{"compound": "rhombohedral ScRbSSe", "space_group": "R3m", "method": "DD-PBE0", "theoretical direct gap E_g,dir [eV]": 3.332}
{"compound": "orthorhombic SbInO3", "space_group": "Pnma", "system": "shear strain of +1.2% between the [010] and [001] directions", "method": "HSE06", "theoretical direct gap E_g,dir [eV]": 3.038, "energy relative to the unstrained structure [meV atom⁻¹]": 0.504, "σ_shear [GPa]": 0.993}
{"compound": "rhombohedral ordered Hg0.25Zn0.75Se0.5Te0.5", "space_group": "R3m", "method": "HSE06", "theoretical direct gap E_g,dir [eV]": 0.459}
{"compound": "PbB2ZrO6", "space_group": "R-3", "system": "at 8 GPa", "method": "DD-r2SCANH", "theoretical direct gap E_g,dir [eV]": 6.354}
{"compound": "KLiZnS2", "space_group": "I-4m2", "system": "on the lattice of RbLiZnS2", "method": "HSE06", "theoretical direct gap E_g,dir [eV]": 3.497}
{"compound": "Rb2CdGe", "space_group": "Cmcm", "system": "on the lattice of Rb2CdPb", "method": "TASK", "theoretical direct gap E_g,dir [eV]": 1.016}
{"compound": "InGa3PAs2Sb", "space_group": "P1", "method": "HSE12s", "theoretical direct gap E_g,dir [eV]": 0.977}
{"compound": "monoclinic Hg2PdCs2Cl8", "space_group": "C2/m", "system": "lattice fixed to that of Rb2PdHg2Cl8", "method": "SCAN", "theoretical direct gap E_g,dir [eV]": 2.242}
{"compound": "TlRbLi2TeSe", "space_group": "Pm", "method": "HSEsol", "theoretical direct gap E_g,dir [eV]": 2.150}
{"compound": "monoclinic HgPb2S2Cl2", "space_group": "C2/m", "system": "+1% equibiaxial strain in (001)", "method": "SG4", "theoretical direct gap E_g,dir [eV]": 2.362}
{"compound": "rhombohedral SnB2ZrO6", "space_group": "R-3", "method": "r2SCAN0", "theoretical direct gap E_g,dir [eV]": 5.684}
{"compound": "Si2GeSn", "space_group": "Pmm2", "system": "+3% biaxial strain in the (001) plane", "method": "B3PW91", "theoretical direct gap E_g,dir [eV]": 1.291}
{"compound": "Ba3SrTa2O9", "space_group": "P63/m", "system": "at 3 GPa", "method": "HSE06", "theoretical direct gap E_g,dir [eV]": 5.824}
{"compound": "hexagonal Li3Sb", "space_group": "P63/mmc", "system": "+3.6% biaxial strain in the (0001) plane, other dimensions held", "method": "GW (G0W0@PBEsol)", "theoretical direct gap E_g,dir [eV]": 2.493, "experiment": "Li3Sb (Fm-3m): smallest direct gap = 3.1 eV (film, optical)"}
{"compound": "triclinic C2H6N10O2", "space_group": "P-1", "method": "GLLB-SC", "theoretical direct gap E_g,dir [eV]": 5.223}
{"compound": "β-trigermanium tetranitride", "system": "(11-20)-plane biaxial strain: +3%, cell clamped out of plane", "method": "HSE06", "theoretical direct gap E_g,dir [eV]": 3.169, "hole effective mass m_h* harmonically averaged over directions [m0]": 1.520, "energy relative to the unstrained structure [meV atom⁻¹]": 30.74, "average in-plane stress (σ_xx + σ_yy)/2 (tensile > 0) [GPa]": 12.90}
{"compound": "AgSnTlS3", "space_group": "Cmcm", "method": "HSE06", "theoretical direct gap E_g,dir [eV]": 1.075, "median optical excitation energy [eV]": 4.154}
{"compound": "dolomite (MgCaC2O6)", "method": "HSE06", "theoretical direct gap E_g,dir [eV]": 7.683}
{"compound": "trigonal SiC (carborundum)", "space_group": "P3m1", "method": "MVS", "theoretical direct gap E_g,dir [eV]": 3.417, "experiment": "SiC (cubic, F-43m): smallest direct gap = 6.0 eV (300 K)"}
{"compound": "SrSnV2O8", "space_group": "P-3m1", "method": "MVS", "remark": "doubtful: the cell's symmetry or starting geometry may have kept it from a lower structure", "theoretical direct gap E_g,dir [eV]": 3.862}
{"compound": "Ba5BiPO2", "space_group": "Cm", "method": "r2SCAN+D3(BJ)", "theoretical direct gap E_g,dir [eV]": 1.421}
{"compound": "monoclinic Pb4CdTe2Se3", "space_group": "Cm", "method": "WC", "theoretical direct gap E_g,dir [eV]": 0.824}
{"compound": "triclinic C10H6Se2", "space_group": "P-1", "system": "+2% equibiaxial strain in (001)", "method": "HSE06+D3", "theoretical direct gap E_g,dir [eV]": 3.266}
{"compound": "tetragonal Ga2InLu2N5", "space_group": "I4mm", "method": "HSE06", "theoretical direct gap E_g,dir [eV]": 1.570, "median optical excitation energy [eV]": 6.532}